Calculated properties

Compound; Space group; System; Functional; Remark; Result; expt.
monoclinic Sn3SeTe2; C2/m, #12; -; DFT (r2SCAN); -; cell volume per atom 30.6 Å^3/atom; -
cubic TaSi; Fm-3m, #225; -; MACE-MPA-0 (machine-learned potential); -; "Hill shear modulus 102.9 GPa; VRH Young's modulus 237.5 GPa; single-crystal elastic constant C11 440.4 GPa; single-crystal elastic constant C12 -48.85 GPa; single-crystal elastic constant C44 52.49 GPa; ν_H 0.153"; -
rhombohedral CdSnO3; R32, #155; Sn-site Sb (Sb_{Sn}), 1 in 6; DFT-PBEsol; -; substitutional energy 0.96 eV; -
tetragonal Li4Sr3PbN4; I-42m, #121; -; DFT-PBE; -; formation energy -0.34 eV/atom; -
trigonal TaMoN2; P-3m1, #164; N-site C (C_{N}), 25% C; DFT-PBEsol; -; density of states within about 0.4 eV of the Fermi energy 0.314 states/eV per atom; -
Mn; P4132; (001) surface, 5.9 Å film; CHGNet 0.3.0 (machine-learned potential); -; specific surface energy 2.16 J m-2; -
B31 MnP; -; (001)-oriented surface, 11.7 Å film; DFT-PBE; -; specific surface energy 1.95 J m-2; -
orthorhombic MoCo2B4; Immm, #71; (001)-oriented surface, 6.2 Å film; DFT-PBEsol; -; density of states within about 0.2 eV of the Fermi energy 0.646 states/eV per atom; -
bcc W; -; neutral N interstitial (N_{i}), 32-atom cell, from the pure elements; PET-OMAD-S (machine-learned potential); -; formation energy 0.79 eV; -
tetragonal ordered In0.5Al0.5N; I-42d, #122; under +1.2% of biaxial strain in the (001) plane (on the ordered crystal's own axes); hybrid DFT (HSE06); -; "theoretical largest E_g near the Fermi energy 2.460 eV; theoretical HOMO-LUMO energy gap ΔE_HL 2.460 eV"; In0.5Al0.5N (alloy, wurtzite, P63mc): optical gap = 2.56 eV (film, sputtered on sapphire, degenerate n-type 10^20-10^21 cm-3, Burstein-Moss shifted)
WMoO6; Pmn21; -; rev-vdW-DF2; -; cell volume per atom 12.7 Å^3/atom; -
epsilon-InSe; -; free-standing 2D crystal, 1 layer; hybrid DFT (HSE06); -; theoretical VBM–CBM gap 2.47 eV; InSe (P-6m2): optical gap = 2.84 eV (film, 1 layer, 300 K, photoluminescence)
triclinic InAlSO2; P1, #1; -; WC; -; CBM effective mass 0.25 m0; -
WMo3SeS5Te2; Pm; -; DFT (LDA); doubtful: it includes the strain energy of another functional's geometry; formation energy -0.81 eV/atom; -
rhombohedral TiZrCN; R3m, #160; -; DFT (r2SCAN); -; "length of lattice vector a 3.171 Å; unit cell dimension c 15.49 Å"; -
tetragonal CoNi3Al4; P4/mmm, #123; under +1.5% of biaxial strain in the (001) plane; DFT-PBEsol; -; density of states within about 0.4 eV of the Fermi energy 0.553 states/eV per atom; -
TiSn2SSe5; P3m1; Cl substituting for Se (site 5 of 5), 1 in 20; PBE+D3(BJ); -; "length of lattice vector a 3.715 Å; unit cell dimension c 17.84 Å; doped-site bond distance d_avg, averaged over the 3 nearest neighbours 2.753 Å; relative change in volume per atom 0.186 %"; -
CoSBr; Pmmn; sheet, 4 layers; rev-vdW-DF2; -; work function Φ 5.89 eV; -
NbWS2Te2; P-6m2; In substituting for W, 1 in 4; r2SCAN+rVV10; -; "length of lattice vector a 3.474 Å; unit cell dimension c 13.23 Å; doped-site bond distance d_avg, averaged over the 6 nearest neighbours 2.630 Å; relative change in volume per atom 4.753 %"; -
trigonal Nb2W2SSe7; P3m1, #156; neutral Nb monovacancy (V_{Nb}) (site 1 of 2), 48-atom cell, from the pure elements; PBE+D3(BJ); -; formation energy 4.18 eV; -
Hf2TaC3; P-3m1; (10-10) surface, 5.6 Å film; DFT-PBEsol; -; work function Φ 3.76 eV; -
tetragonal ZrCuSiP; P4/nmm, #129; (100)-oriented surface, 3.6 Å film; DFT-PBEsol; -; "average nearest-neighbour interatomic distance 2.370 Å; extent of the slab's atomic coordinates along the surface normal 2.792 Å; min. internuclear distance 2.275 Å"; -
orthorhombic Co2Pd; Immm, #71; (001)-oriented surface, 15.8 Å film; PET-OMat-S (machine-learned potential); -; specific surface energy 2.51 J m-2; -
InAlPAs; R3m; (11-20) surface, 6.2 Å film; hybrid DFT (HSE06); -; valence band maximum below the vacuum level 5.69 eV; -
rhombohedral Al2CS; R-3m, #166; neutral S monovacancy (V_{S}), 28-atom cell; DFT-PBEsol; -; "average displacement of first-nearest-neighbor atoms away from the defect site -0.002 Å; greatest distance moved by any host atom 0.065 Å"; -
tetragonal Ag2InAlSe4; I-4, #82; (100)-oriented surface, 9.0 Å film; HSE06@PBE; -; theoretical smallest direct gap 1.644 eV; -
rutile VO2; -; (001)-oriented surface, 7.0 Å film; DFT-PBE; -; "density of states within about 0.2 eV of the Fermi energy 0.447 states/eV per atom; degree of spin polarisation around E_F 90.68 %; largest local spin magnetic moment μ_spin 0.936 Bohr magnetons"; -
orthorhombic MgCu2O3; Pmmn, #59; Cu-site Fe (Fe_{Cu}), 12.5% Fe; DFT-PBEsol; -; "length of lattice vector a 4.082 Å; lattice parameter b 9.353 Å; unit cell dimension c 3.151 Å; doped-site bond distance d_avg, averaged over the 4 nearest neighbours 1.863 Å; relative change in volume per atom 0.954 %"; -
rhombohedral SnSi5C4Ge2; R3, #146; Ge-site As (As_{Ge}) (next to 3 Si and 1 Sn), 1 in 4; PET-MAD-S 1.6+D3(BJ) (machine-learned potential); -; substitutional energy -0.60 eV; -
monoclinic Zr3NbMo2N6; Cm, #8; -; DFT-PBEsol; -; formation energy -1.21 eV/atom; -
rhombohedral ScAlO3; R32, #155; Al-site Zn (Zn_{Al}), 1 in 8; DFT (LDA); -; "net spin magnetization integrated over the cell 1 Bohr magnetons; largest local spin magnetic moment μ_spin 0.129 Bohr magnetons"; -
delafossite AgInO2; R-3m, #166; -; PET-OMat-S (machine-learned potential); -; cell volume per atom 15.4 Å^3/atom; volume = 14.63 Å³/atom (diffraction)